At the r2SCAN level, LiAgSn2F10·2H2O (P1) shows a bulk modulus of 28 GPa.
According to r²SCAN+rVV10, MoAu2S4 (P21/m) has a cell volume per atom of 20.6 Å^3/atom.
At the HSE06 level, CrCa3O4 (Pmmm) shows a calculated E_gap of 2.54 eV.
At the HSE06 level, double perovskite OsNd2LiO6 (remark: 4f levels left out) shows a calculated E_gap of 2.43 eV.
According to r²SCAN+U, Cu2BaO3 (I41/amd) has a cell volume per atom of 14.4 Å^3/atom.
According to r2SCAN, Zn3InAlN4 (P21/c) has a magnetization M of 0.00 μB per atom.
According to r2SCAN, Nb5B3 (Cmcm) has a magnetization M of 0.00 μB per atom.
According to r²SCAN+U, MgMnScO4 (R3m) (remark: the magnetic order is undecided) has a magnetization M of 0.19 μB per atom.
At the r2SCAN level, NbGe5 (Cmcm) shows a magnetization M of 0.00 μB per atom.
At the r²SCAN+rVV10 level, Cr2Se2IBr (Imm2) shows a modulus of rigidity of 20 GPa and a modulus of elasticity of 51 GPa.
At the r²SCAN+DMFT at 600 K with a fixed double counting level, FeIrGa (Pnma) (double counting: fixed, kelvin: 600) shows a minimum of the magnetic-ion character at the VBM and at the CBM (DMFT, 0 if gapless or if the gap is set by a wide band) of 0.00 %.
According to r²SCAN+U, Rh2AlFeO6 (Pmma) has a modulus of rigidity of 105 GPa and a modulus of elasticity of 273 GPa.
According to r²SCAN+rVV10, Be4MgSe5 (P21) has a magnetization M of 0.00 μB per atom.
At the r2SCAN level, La2Sr3Sb4 (P212121) shows a cell volume per atom of 35.4 Å^3/atom.
At the r2SCAN level, NbGdSiN4 (P21/c) shows a largest site-resolved magnetic moment of 6.88 Bohr magnetons, a magnetization of 0.00 T and an energy of the lowest non-ferromagnetic order relative to the ferromagnetic state of -2 meV per magnetic atom.
According to r2SCAN, NiScSb(110) surface (F-43m) (non-spin-polarized) (remark: perhaps lowered by a distortion) has an E_surf of 0.30 J m⁻².
At the r2SCAN level, MgNiFeRuO6 (R3) shows a modulus of rigidity of 80 GPa and a modulus of elasticity of 210 GPa.
According to r2SCAN, TiSrF6 (P42/mcm) has a magnetization M of 0.00 μB per atom.
According to r2SCAN, V7LiAs8 (C2/m) has an energy of the lowest non-ferromagnetic order relative to the ferromagnetic state of -31 meV per magnetic atom.
At the HSE06 level, low-temperature orthorhombic NiLa2O4 shows an average altermagnetic spin splitting (HSE06) of 0.014 eV.
According to diffusion Monte Carlo on cohesion (with LDA's fixed nodes), SiO2 (I-42d) has an atomisation energy per atom calculated with diffusion QMC of 6.51 eV/atom. Measurements on SiO2 (α) find a cohesive energy of 1851 kJ/mol (0 K, from formation enthalpies).
According to PBEsol, InV2Nb(311) surface (Fm-3m) has an E_surf of 2.31 J m⁻².
At the r2SCAN level, Ru2SiO6 (R-3) shows a magnetization M of 0.00 μB per atom.
At the r²SCAN+U level, CuNOF4 (Cc) shows a calculated direct gap E_g^dir of 1.97 eV.
At the r2SCAN level, Y5B2 (Cmmm) shows a calculated E_gap of 0.00 eV.
At the r2SCAN level, the (104) surface of Sm2MoMn3Ge4 (P-4m2) shows an E_surf of 1.28 J m⁻².
According to the RPA on formation and cohesion (on r²SCAN's orbitals), Ni2ScSi2 (I4/mmm) has a formation energy from exact exchange plus RPA correlation (EXX+RPA) of -0.69 eV/atom and a RPA cohesive energy of 4.97 eV/atom.
At the r2SCAN level, AuCsGeS4(001) surface (P42/mnm) (remark: may be polar) shows an E_surf of 0.34 J m⁻².
According to r2SCAN, BP (Pa-3) has a formation energy per atom of -0.11 eV/atom. In experiments on BP (F-43m), the formation enthalpy is -115 kJ/mol (give or take 0.024, from β-rhombohedral boron and white phosphorus, at 298 K, by fluorine combustion calorimetry).
According to r2SCAN, VTiBa2O6(111) surface (I41/amd) has an E_surf of 1.06 J m⁻².
At the the RPA on formation and cohesion (on r²SCAN's orbitals) level, Be3As2 (I-42d) shows a formation energy from exact exchange plus RPA correlation (EXX+RPA) of -0.20 eV/atom and a RPA cohesive energy of 3.25 eV/atom.
At the r2SCAN level, TiMn3N3 (P4/mmm) shows a largest site-resolved magnetic moment of 3.45 Bohr magnetons, a magnetization of 0.63 T, a Fermi-level spin polarization magnitude of 0.00 % and an energy of the lowest non-ferromagnetic order relative to the ferromagnetic state of -117 meV per magnetic atom.